Computed values

formula  space group  case  method  remark  result  lab value
monoclinic MnZnY2O6  C2/m  ferromagnetic  r2SCAN  -  volume 11.1 Å³/atom  -
MnAg2Sn  Fm-3m  -  MS2  -  net magnetic moment 1.07 μB/atom  -
monoclinic SrCF  C2/m  (001) plane strained biaxially by -1.5%  SCAN+rVV10  -  mean electron effective mass 0.86 m_e  -
rhombohedral Sn3TiS7Se  R3m  +2% [0001] uniaxial strain  PBEsol  doubtful  hole mass (harmonic mean over directions) 0.848 m_e  -
orthorhombic silicon diselenide  Ibam  +0.75% [100] uniaxial strain  r2SCAN+rVV10  -  hole mass (harmonic mean over directions) 1.483 m_e  -
TaSe2  P-6m2  +3.6% shear strain between [1-100] and [0001]  r2SCAN-L  -  density of states within about 0.4 eV of the Fermi level 0.664 states/eV per atom  -
triclinic C30H12O4  P-1  at 8 GPa  optB86b-vdW  -  computed band gap 1.08 eV  C30H12O4 (P-1): optical gap 2.2 eV (film, UV-vis absorption onset)
monoclinic AuAg2Sb4  C2/m  -  r2SCAN  -  density of states within about 0.2 eV of the Fermi level 0.488 states/eV per atom  -
rhombohedral HfSc2SrO6  R-3  -  PBEsol  -  lowest optical phonon at the zone centre (negative if imaginary) 84.31 cm⁻¹  -
hexagonal Sc3O  P6_322  +1.5% (0001) biaxial strain, out-of-plane dimension fixed  WC  -  density of states within about 0.2 eV of the Fermi level 1.443 states/eV per atom  -
orthorhombic CrTi6Sb2  Amm2  -  r2SCAN  -  density of states within about 0.2 eV of the Fermi level 1.003 states/eV per atom  -
Ta2SnS4Se2  P3m1  +1.2% biaxial strain in the (0001) plane  r2SCAN+D3(BJ)  -  volume 22.4 Å³/atom  -
rhombohedral ZnPt2Mn  R-3m  -  r2SCAN  -  computed band gap 0.00 eV  -
orthorhombic Al3GaP4  Pmm2  +1.5% (100) biaxial strain, out-of-plane dimension fixed  DD-RSH-CAM  -  computed band gap 2.30 eV  -
trigonal Al2Ga2As3Sb  P3m1  -  HSE06  -  transverse speed of sound in a polycrystal 2.999 km/s; elastic Debye temperature 341.8 K  -
tetragonal ZrSc2Mg  P4/mmm  -  SevenNet-l3i5 (machine-learned potential)  doubtful: it relaxed to a cell whose proportions differ from the given one's by over 8%  elastic constant C44 21.81 GPa; Poisson's ratio (Hill average) 0.333; longitudinal speed of sound in a polycrystal 4.388 km/s; transverse speed of sound in a polycrystal 2.197 km/s; elastic Debye temperature 251.6 K  -